{"compound": "Sc2GaAlO6", "space_group": "Cm", "method": "LDA", "volume [Å³ per atom]": 10.6}
{"compound": "Au4AgPdSn6", "space_group": "P3m1", "method": "PET-OMat-S (machine-learned potential)", "volume [Å³ per atom]": 23.4}
{"compound": "AuCuSn2", "space_group": "Pmma", "system": "+1.5% uniaxial deformation along [010]", "method": "SevenNet-0 (machine-learned potential)", "volume [Å³ per atom]": 21.7}
{"compound": "SiSb2", "space_group": "Pa-3", "method": "rSCAN", "volume [Å³ per atom]": 25.1}
{"compound": "ilmenite NaBiO3", "experimental value": "volume 14.31 Å³/atom (diffraction)", "method": "PBE", "volume [Å³ per atom]": 15.1}
{"compound": "rhombohedral BiFeO3", "system": "biaxial ε∥ = +1.5%, (0001) plane", "experimental value": "unstrained BiFeO3 (R3c): volume 12.47 Å³/atom (295 K, diffraction)", "method": "PBEsol", "volume [Å³ per atom]": 12.3}
{"compound": "CuZn2O3", "space_group": "R3", "system": "at 5 GPa", "method": "LAK", "volume [Å³ per atom]": 11.8}
{"compound": "NiAs-type MoN", "system": "+3% uniaxial deformation along [11-20]", "experimental value": "unstrained MoN (P63mc): volume 10.01 Å³/atom (diffraction)", "method": "PBE", "volume [Å³ per atom]": 10.3}
{"compound": "RuV2NbO8", "space_group": "Cm", "method": "PBEsol", "volume [Å³ per atom]": 12.0}
{"compound": "In2ClBr", "space_group": "Amm2", "method": "PET-OMat-S (machine-learned potential)", "volume [Å³ per atom]": 32.8}
{"compound": "Pb2ZrTiO6", "space_group": "Amm2", "method": "PBEsol", "volume [Å³ per atom]": 13.5}
{"compound": "AgInOS", "space_group": "P3m1", "system": "pressure: 4 GPa", "method": "PBEsol", "volume [Å³ per atom]": 18.3}
{"compound": "WZrN2", "space_group": "Pmma", "method": "PBE", "volume [Å³ per atom]": 11.2}
{"compound": "InGaN2", "space_group": "P3m1", "system": "at 6 GPa", "method": "GFN1-xTB (tight binding)", "volume [Å³ per atom]": 14.1}
{"compound": "Ge2SbGaTe5", "space_group": "P3m1", "system": "biaxial ε∥ = -1.5%, (0001) plane", "method": "LDA", "volume [Å³ per atom]": 26.6}
{"compound": "Cu5Zn", "space_group": "P-3m1", "system": "biaxial ε∥ = +1.2%, (11-20) plane", "method": "MACE-MPA-0 (machine-learned potential)", "volume [Å³ per atom]": 12.6}
{"compound": "SnSiSSe3", "space_group": "P3m1", "method": "PBE+D3(BJ)", "volume [Å³ per atom]": 22.4}
{"compound": "Ir5CoAl6", "space_group": "Cmmm", "method": "PBE", "volume [Å³ per atom]": 13.4}
{"compound": "SrTiN2", "space_group": "P4/nmm", "system": "at 20 GPa", "method": "SevenNet-l3i5 (machine-learned potential)", "volume [Å³ per atom]": 13.0}
{"compound": "LaYLu2O6", "space_group": "Pm", "system": "+1% uniaxial strain along [100]", "method": "r2SCAN", "volume [Å³ per atom]": 14.0}
{"compound": "SnSi2Ge3", "space_group": "Imm2", "system": "biaxial ε∥ = -2.4%, (001) plane", "method": "PBEsol", "volume [Å³ per atom]": 22.7}
{"compound": "CsKWF6", "space_group": "P4/nmm", "method": "PET-MAD-S 1.6 (machine-learned potential)", "volume [Å³ per atom]": 18.3}
{"compound": "ordered MgTe0.75S0.25", "space_group": "Cm", "method": "PBEsol", "volume [Å³ per atom]": 30.2}
{"compound": "ordered AlAs0.5P0.5", "space_group": "R3m", "method": "GFN1-xTB (tight binding)", "volume [Å³ per atom]": 21.4}